Crystal	Space group	Theory	Result	observed
CaNiGe	Pnma, No. 62	r2SCAN, for the best-conducting or the mean polarisation	energy of the lowest-lying plasmon mode for the most conducting or the mean polarization 14.80 eV	-
Mg2IrH2	Cmcm	isotropic Eliashberg theory in r2SCAN	isotropic Eliashberg T_c (r2SCAN) 0.0 K	-
Ni₅Ga₆	P-3m1, No. 164	r2SCAN	cell volume per atom 13 Å^3/atom	-
AlTaO₄	Cmmm, No. 65	r2SCAN	crystallographic density D_x 7.29 g/cm^3; formation energy ΔE_cp relative to the most competing phases 57 meV atom⁻¹; cohesive energy of the solid 6.97 eV atom⁻¹	AlTaO4 (alumotantite, Pbcn): density = 7.47 g/cm³
YBiS₂I₂	Pmm2, No. 25	r2SCAN+D4, averaged at 300 K	average effective mass of holes 0.97 m_e	-
SnTaS₂	P-6m2, No. 187	r2SCAN+rVV10	cell volume per atom 21 Å^3/atom	SnTaS2 (P63/mmc): volume = 20.49 Å³/atom (diffraction)
MgAu₂	I4/mmm, No. 139	r2SCAN, for the best-conducting or the mean polarisation	energy of the lowest-lying plasmon mode for the most conducting or the mean polarization 2.93 eV	-
Na₂Ga₃N₃	P3m1, No. 156	r2SCAN	lowest plasma energy ħω_p over all polarisations 0.04 eV; α_sol (flat surface) 56 %; plasmonic quality factor −ε_1/ε_2 at 633 nm 0.09; power reflection coefficient at 633 nm 28 %; luminous transmittance in daylight (10 nm film) 82 %; reflectivity difference ΔR between polarisations at λ = 633 nm 30 points	-